Q: What does GGA-PBEsol give for Au₅FBr₄ [I4/mmm, #139]?
A: The volume is 22.2 Å³ per atom.

Q: What does GGA-PBEsol give for ordered InP₀.₅As₀.₅ [R3m, #160]?
A: The volume is 26.6 Å³ per atom.

Q: What does GGA-PBEsol give for Cs₂NaLaCl₆ [I4/mmm, #139]?
A: The volume is 32.4 Å³ per atom.

Q: What does PET-MAD-S 1.6 (machine-learned potential) give for Ti3AlC2 [P63/mmc]?
A: The volume is 12.8 Å³ per atom.

Task: estimate the PBE+D3(BJ) result for WTaS₂Se₂ [P3m1, #156].
Answer: volume 19.3 Å³ per atom

Task: estimate the PBE+D3(BJ) result for BeIBr [Ima2, #46] (under biaxial strain of -3.6% in the (001) plane).
Answer: volume 29.1 Å³ per atom

Q: What does MACE-MPA-0+D3(BJ) (machine-learned potential) give for PbGePAs [R3m, #160]?
A: The volume is 28.9 Å³ per atom.

Task: estimate the GGA-PBE result for MoRu [P6̄m2, #187].
Answer: volume 14.8 Å³ per atom

Q: What does PBE+D3(BJ) give for chalcopyrite CuAlS₂ [I4̄2d, #122]?
A: The volume is 18.1 Å³ per atom.
Experimentally, CuAlS2 (I-42d) has a volume of 18.57 Å³/atom (diffraction).

Task: estimate the PET-OMAD-S+D3(BJ) (machine-learned potential) result for MoSSe [Cm, #8] (pressurized to 2 GPa).
Answer: volume 17.0 Å³ per atom

Task: estimate the GGA-PBE result for Li6NBr3 [C2/m].
Answer: volume 19.0 Å³ per atom
As measured, Li6NBr3 (Fm-3m) has a volume of 17.59 Å³/atom (diffraction).

Task: estimate the GGA-PBE result for ordered Ga₀.₅Al₀.₅N [P3m1, #156].
Answer: volume 11.2 Å³ per atom

Task: estimate the AM05 result for L10 FePt [P4/mmm, #123] (pressurized to 10 GPa).
Answer: volume 12.8 Å³ per atom
Experimentally, FePt (P4/mmm) at ambient pressure has a volume of 13.70 Å³/atom (diffraction).

Q: What does AM05 give for NaTiNBr [R3m, #160]?
A: The volume is 16.0 Å³ per atom.

Q: What does MACE-MPA-0 (machine-learned potential) give for Fe5Pt3Ni2 [P4/mmm] (at 10 GPa)?
A: The volume is 12.6 Å³ per atom.

Task: estimate the GGA-PBE result for Pd₂RuPtSi₈ [Pmm2, #25].
Answer: volume 15.9 Å³ per atom

Task: estimate the Tersoff (force field) result for SiO₂ [P6₄22, #181] (+1.5% uniaxial strain parallel to [11̄00]).
Answer: volume 14.3 Å³ per atom
Measurements on unstrained SiO2 (P6222) find a volume of 13.23 Å³/atom (diffraction).

Q: What does MACE-MPA-0 (machine-learned potential) give for Pb₂CuMgO₄ [P4/mmm, #123]?
A: The volume is 16.6 Å³ per atom.

Q: What does SevenNet-l3i5 (machine-learned potential) give for LiF [F4̄3m, #216] (pressurized to 6 GPa)?
A: The volume is 9.5 Å³ per atom.
In the lab, LiF (Fm-3m) at ambient pressure shows a volume of 8.17 Å³/atom (diffraction).

Q: What does GFN1-xTB (tight binding) give for GaP [Pa3̄, #205]?
A: The volume is 21.0 Å³ per atom.
In experiments on GaP (F-43m), the volume is 20.24 Å³/atom (diffraction).

Task: estimate the GGA-PBE result for In3GaAs4 [P-43m] (+0.8% uniaxial strain along [111]).
Answer: volume 28.2 Å³ per atom

Task: estimate the r²SCAN result for α-Ca (-3% uniaxial strain parallel to [001]).
Answer: volume 43.0 Å³ per atom
In experiments on unstrained Ca (Fm-3m), the volume is 43.34 Å³/atom (diffraction).

Q: What does GGA-PBE give for η-Cu₂In [P6₃/mmc, #194]?
A: The volume is 15.6 Å³ per atom.

Task: estimate the PBE+D3(BJ) result for MgSnZn₂O₄ [C2/m, #12] (pressurized to 8 GPa).
Answer: volume 11.0 Å³ per atom